Q: What does r²SCAN+rVV10 give for 6H-cadmium iodide (P-3m1)?
A: The calculated direct band gap is 2.696 eV.
In the lab, CdI2 (P63mc) shows a smallest direct gap of 3.8 eV (at an unstated temperature, by optical reflectivity, on a single crystal).

Task: estimate the rev-vdW-DF2 result for ReS2Se2Sn (P3m1).
Answer: ρ_calc 6.616 g/cm3, ⟨d_NN⟩ 2.540 angstrom, a 3.613 angstrom, c-axis lattice parameter 11.70 angstrom and ⟨d⟩ from the Re site to its 6 NNs 2.496 angstrom

Task: estimate the r2SCAN meta-GGA result for Ge2STe (P4/mmm).
Answer: atomic volume 23.5 A^3/atom

Task: estimate the DFT (PBEsol) result for AlInN4Sc2 (R-3m) (biaxial ε_∥ = +1.2%, (0001) plane).
Answer: m_e* 0.53 m₀

Q: What does DFT (PBE) give for Mg2Se3TeZn2 (Fmm2)?
A: The directionally averaged hole effective mass (harmonic mean) is 0.339 m₀, the VRH shear modulus G is 19.11 GPa, the aggregate Young's modulus Y (VRH) is 50.48 GPa, the Poisson's ratio from the Hill-averaged bulk and shear moduli is 0.321 and the polycrystalline P-wave velocity is 4.146 km/s.

Q: What does PW91 give for ordered Na0.75Li0.25Br (P-43m)?
A: The m_e* is 0.42 m₀.

Q: What does rVV10 give for GaN (gallium nitride) (P6_3/mmc)?
A: The atomic volume is 16.0 A^3/atom.
Experiment gives GaN (P63mc) a volume of 11.52 Å³/atom (diffraction).

Task: estimate the MACE-MPA-0 (machine-learned potential) result for AlAs (aluminum arsenide) (uniaxially strained by +1.5% along [111]).
Answer: E_strain 1.997 meV/atom and uniaxial normal stress (compression negative) 1.829 GPa

Task: estimate the GFN1-xTB (tight binding) result for Ge9Si2Sn (Cm) (uniaxially strained by +4.5% along [010]).
Answer: atomic volume 24.8 A^3/atom

Task: estimate the rev-vdW-DF2 result for Cd4S2SeTe (Pmm2) (at 1.5 GPa).
Answer: N(E) within ~0.2 eV of E_F 0.168 states/eV per atom

Task: estimate the DFT (PBE) result for Ag2Bi2Cs3K (Pm).
Answer: ΔE_f -0.33 eV/atom

Task: estimate the DFT-LDA result for O4TiV (Pmn2_1) (remark: doubtful: it includes the strain energy of another functional's geometry).
Answer: ΔE_f -3.02 eV/atom

Q: What does DFT (PBEsol) give for GeIrPdSi (Pm)?
A: The N(E) within ~0.2 eV of E_F is 0.199 states/eV per atom.

Task: estimate the MACE-MPA-0 (machine-learned potential) result for Pb2ZrTiO6 (PZT 50/50) (Pmm2) (remark: doubtful: it relaxed to a cell whose proportions differ from the given one's by over 8%; without LO-TO splitting).
Answer: ω_max(Γ) 739 cm-1

Task: estimate the r2SCAN meta-GGA result for Al2LaLuO6 (P-3m1) (at 6 GPa).
Answer: ΔV/V -3.205 %

Task: estimate the PET-MAD-S 1.6 (machine-learned potential) result for orthorhombic tridymite (SiO2) (C2221).
Answer: atomic volume 14.8 A^3/atom
Measurements on it find a volume of 15.08 Å³/atom (diffraction).